Computed values

Task: estimate the r²SCAN with HSE06 band edges result for an erbium dopant on a cadmium site in chalcopyrite CdGeP<sub>2</sub> [I-42d] (at the allowed chemical potentials that minimize its formation energy).
Answer: defect formation energy with E<sub>F</sub> halfway between the VBM and CBM 1.69 eV

Q: What does HSE06 give for S vacancy in BiGaIr2S6 [P21/m] (site 2e at 0.05 0.25 0.8) (remark: further charges may be stable)?
A: The (+/0) charge transition level above the VBM is 0.09 eV, the (+/0) charge transition level below the CBM is 1.55 eV, the (0/2-) charge transition level above the VBM is 0.89 eV and the (0/2-) charge transition level below the CBM is 0.75 eV.

Task: estimate the r²SCAN+U result for CrTi<sub>2</sub>O<sub>5</sub>(010) surface [P-1] (outermost layer O, subsurface O and 2 Ti, from the bulk band edges).
Answer: ionization potential 4.74 eV

Task: estimate the r2SCAN result for Ba<sub>2</sub>Mn<sub>2</sub>OSe<sub>2</sub>F<sub>2</sub>(101) surface [I4/mmm] (outermost layer MnO, subsurface Ba and, on the other side, outermost layer Ba, subsurface F).
Answer: γ<sub>avg</sub> 0.70 J/m2, surface LUMO depth below the bulk conduction band minimum 0.21 eV and isotropic part of the mean tensile surface stress 0.5 N/m

Q: What does r²SCAN+rVV10 with HSE06 band edges give for a sodium antisite on the magnesium site in Na<sub>14</sub>Mg<sub>2</sub>Te<sub>9</sub> [P-3] (at the allowed chemical potentials that minimize its formation energy) (remark: further charges may be stable)?
A: The ΔE<sub>f</sub>(q = +1) with the Fermi energy at the VBM is 1.17 eV, the ΔE<sub>f</sub>(q = 0) with the Fermi energy at the VBM is 0.88 eV and the ΔE<sub>f</sub>(q = -1) with the Fermi energy at the VBM is 1.86 eV.

Q: What does r2SCAN give for the (101) surface of SrPd2Ge2 [I4/mmm] (ending in half a plane of Sr over Pd)?
A: The outward shift δz of outer Sr atoms with respect to mid-slab is -0.20 Å.

Q: What does r²SCAN with HSE06 band edges give for O on F's site in Li3AlF6 [Pna21] (site 4a at 0.01 0.41 0.66, in the growth that favours it most)?
A: The defect formation energy with E<sub>F</sub> halfway between the VBM and CBM is 1.16 eV.

Q: What does r2SCAN give for a random alloy of Al<sub>x</sub>B<sub>1−x</sub>As (x = 0.923) [F-43m]?
A: The formation enthalpy is -0.54 eV per atom.

Q: What does r2SCAN give for the (001) surface of Na(H3PO4)(H2PO4) [P21/c] (ending in H (out of HO2) over O (out of PO), H, O, P (out of PO), 2 O (out of HO2) and HO2)?
A: The surface energy is 0.30 J/m2.

Q: What does r²SCAN+rVV10 give for BaSrIrCu [R3m]?
A: The DOS at the Fermi level (SOC included) is 0.41 per eV per atom.

Q: What does r2SCAN give for the (11-20) surface of MgZn4O5 [P3m1] (ending in MgZn4O5 over MgZn4O5, from the bulk band edges)?
A: The E<sub>vac</sub> − E<sub>CBM</sub> is 4.43 eV.
As measured, Zn0.8Mg0.2O (P63mc) has an electron affinity of 3.7 eV (film, UPS and UV-vis Tauc gap).

Q: What does HSE06 give for Sr<sub>3</sub>ZnCoO<sub>6</sub>(110) surface [C2/c] (outermost layer O, subsurface SrZn, O, Sr and O, from the bulk band edges)?
A: The ionization potential is 5.23 eV.

Q: What does r2SCAN give for TiCuIn(110) surface [Cmcm] (outermost layer In, subsurface Cu)?
A: The outward shift δz of outer In atoms with respect to mid-slab is -0.08 Å.

Q: What does r²SCAN+rVV10 with HSE06 band edges give for an aluminum dopant on a silicon site in SiAs<sub>4</sub>Se<sub>8</sub> [F-43m] (at the allowed chemical potentials that minimize its formation energy)?
A: The defect formation energy with E<sub>F</sub> halfway between the VBM and CBM is -0.08 eV.

Task: estimate the HSE06 result for a fluorine dopant on a selenium site in Zn<sub>3</sub>Se<sub>2</sub>S [Cc] (4a site at (0.38, 0.25, 0.63)).
Answer: (+/-) charge transition level above the VBM 2.22 eV and (+/-) charge transition level below the CBM 0.46 eV

Q: What does r²SCAN with HSE06 band edges give for W on Ta's site in Sr2YTaO6 [P21/c] (remark: further charges may be stable)?
A: The unpaired-spin count for q = +1 is 0.00, the unpaired-spin count for q = 0 is 1, the unpaired-spin count for q = -1 is 2 and the unpaired-spin count for q = -2 is 3.